Nb2CN in No. 166
functional: PBEsol
V/N: 10.8 A^3/atom

SnCu2Ag in No. 25, -0.75% [001] uniaxial strain
functional: PET-OMat-S (machine-learned potential)
V/N: 16.2 A^3/atom

CuZr in Pm-3m, -0.5% uniaxial strain along [110]
functional: PBEsol
V/N: 16.8 A^3/atom

LaAlGe in I41md
functional: PBE
V/N: 23.7 A^3/atom
experimental value: volume 23.23 Å³/atom (diffraction)

Mg3SnSe2Te2 in Pmmm
functional: PET-OMAD-S (machine-learned potential)
V/N: 24.6 A^3/atom

Al3Zr3C5 in No. 194
functional: PET-MAD-S 1.6 (machine-learned potential)
V/N: 12.2 A^3/atom

chalcopyrite BeSiN2 in I-42d, +1.2% uniaxial strain along [001]
functional: PBE
V/N: 8.5 A^3/atom
experimental value: unstrained BeSiN2 (Pna21): volume 8.36 Å³/atom (diffraction)

MoWN2 in No. 156, biaxially strained by +1.5% in the (10-10) plane
functional: PET-OMAD-S (machine-learned potential)
V/N: 11.6 A^3/atom

GePbCSn in No. 25
functional: PET-OMat-S (machine-learned potential)
V/N: 24.5 A^3/atom

4H-SiC, +2.4% [1-100] uniaxial strain
functional: non-SCC DFTB (tight binding)
V/N: 10.8 A^3/atom
experimental value: unstrained SiC (R3m): volume 10.33 Å³/atom (diffraction)

NiPdGeSi in No. 31, biaxially strained by +0.8% in the (001) plane
functional: CHGNet 0.3.0 (machine-learned potential)
V/N: 14.4 A^3/atom

PbCdPt in No. 74
functional: PBE
V/N: 22.7 A^3/atom

GaInCu2S4 in No. 82
functional: PBE
V/N: 20.5 A^3/atom

Sr3BaF8 in No. 166, biaxially strained by +0.5% in the (0001) plane
functional: PET-MAD-S 1.6+D3(BJ) (machine-learned potential)
V/N: 17.0 A^3/atom

moschelite (HgI)
functional: SevenNet-0+D3(BJ) (machine-learned potential)
V/N: 35.1 A^3/atom
experimental value: volume 34.92 Å³/atom (150 K, diffraction)

SnMg2GeO6 in No. 146
functional: rigid-ion Morse (force field)
V/N: 10.7 A^3/atom

In3P2As in No. 119
functional: GFN1-xTB (tight binding)
V/N: 27.0 A^3/atom

HfO2 in No. 137
functional: revTPSS
V/N: 11.0 A^3/atom
experimental value: HfO2 (P21/c): volume 11.53 Å³/atom (diffraction)

Ga2TeSe in No. 156, biaxially strained by +1.6% in the (0001) plane
functional: PBE+D3(BJ)
V/N: 27.6 A^3/atom

Au2PdPt in No. 10, +0.75% [100] uniaxial strain
functional: EAM (force field)
V/N: 15.8 A^3/atom

CsFeTa2O7 in Pmc21
functional: PBE+U
V/N: 14.3 A^3/atom

MoWSe3S in No. 156
functional: GFN1-xTB (tight binding)
V/N: 18.7 A^3/atom

VZrSe4 in No. 7
functional: SevenNet-0 (machine-learned potential)
V/N: 21.9 A^3/atom

InGa2Sb3 in P63mc
functional: r²SCAN
V/N: 31.0 A^3/atom

ZrOs2 in P63/mmc, -2.4% biaxial strain in the (0001) plane
functional: PET-MAD-S 1.6 (machine-learned potential)
V/N: 16.3 A^3/atom
experimental value: unstrained ZrOs2 (P63/mmc): volume 16.57 Å³/atom (diffraction)

TiCo6Si2Ge4 in P-6m2
functional: MACE-MPA-0 (machine-learned potential)
V/N: 12.7 A^3/atom

Ru6GeSi in No. 123
functional: PBE
V/N: 13.8 A^3/atom

Zr2Al4C5 in No. 166, biaxially strained by +0.75% in the (0001) plane
functional: r²SCAN
V/N: 12.2 A^3/atom
experimental value: unstrained Zr2Al4C5 (R3m): volume 11.86 Å³/atom (diffraction)

bct In
functional: PBE
V/N: 27.4 A^3/atom
experimental value: volume 26.02 Å³/atom (diffraction)

CoFe3B4 in No. 6, biaxially strained by -1.5% in the (001) plane
functional: PET-OMat-S (machine-learned potential)
V/N: 7.8 A^3/atom

GeSi3 in No. 160, -2.4% [0001] uniaxial strain
functional: PET-OMat-S (machine-learned potential)
V/N: 20.8 A^3/atom

BiAsTe2 in P3m1
functional: vdW-DF-cx
V/N: 30.9 A^3/atom